formula & symmetry & system & theory & result & experiment \\
\hline
Fe4N & P-43m & - & GGA-PBE & cell volume per atom 11.3 Å3/atom & volume = 10.89 Å³/atom (diffraction) \\
Mn2Co2N & No. 123 & +1% biaxial strain in the (110) plane & AM05 & net magnetization 1.33 Bohr magnetons per atom & - \\
PbCdSeTe & No. 160 & on the lattice of PbZnSeTe & rVV10 & elastic constant C11 43.68 GPa; elastic constant C12 25.02 GPa; elastic constant C13 24.89 GPa; elastic constant C33 53.60 GPa; elastic constant C44 0.23 GPa & - \\
KClF4 & No. 140 & - & HSE06@PBE & computed band gap 5.47 eV & - \\